Simulation summary

Q: What does PBE give for V2CO in R-3m?
A: The volume is 9.4 Å³/atom.

Task: estimate the rev-vdW-DF2 result for VNbSe4 in P2_1/c (FM).
Answer: calculated band gap 0.00 eV

Task: estimate the PBEsol result for In2Al2P3As in Pmm2.
Answer: density 4.010 g/cm³, mean distance to the nearest neighbour 2.431 Å, lattice constant a 4.036 Å, lattice constant b 8.101 Å, lattice constant c 5.718 Å and mean distance from the Al site to its 4 nearest neighbours 2.407 Å

Q: What does LDA give for L12 MnPt3 in Pm-3m?
A: The formation energy is -0.21 eV/atom.

Task: estimate the PBE+D3(BJ) result for 2H-tin disulfide in P-3m1 (-0.8% isotropic strain within the (0001) plane).
Answer: strain normal to the (0001) plane 0.708 %

Task: estimate the MACE-MPA-0 (machine-learned potential) result for LiLaSb2O7 in I-4m2.
Answer: elastic constant C44 14.61 GPa, Poisson's ratio (Hill average) 0.284, longitudinal speed of sound in a polycrystal 4.588 km/s, transverse speed of sound in a polycrystal 2.520 km/s and elastic Debye temperature 344.1 K

Task: estimate the MACE-MPA-0 (machine-learned potential) result for PbMg5Se6 in P3m1.
Answer: lowest optical phonon at the zone centre (negative if imaginary) 10.77 cm⁻¹

Q: What does r2SCAN give for ZrTe2 in Pa-3 (remark: doubtful: it includes the strain energy of another functional's geometry)?
A: The energy relative to the octahedral (1T) structure is 300.1 meV/atom.

Q: What does MACE-MPA-0 (machine-learned potential) give for La2RuAlO6 in P4/mmm?
A: The bulk modulus is 207 GPa.

Task: estimate the AM05 result for GeSc2Se2Te2 in C2 (C2-ordered) (remark: doubtful: it includes the strain energy of another functional's geometry).
Answer: energy relative to the Imm2 order -0.800 meV/atom

Q: What does LDA give for Pd4Ni2Si3 in Amm2 (remark: doubtful: it includes the strain energy of another functional's geometry)?
A: The formation energy is -0.70 eV/atom.

Q: What does WC give for fcc iridium?
A: The volume is 14.2 Å³/atom.
Experimentally, it has a volume of 14.15 Å³/atom (diffraction).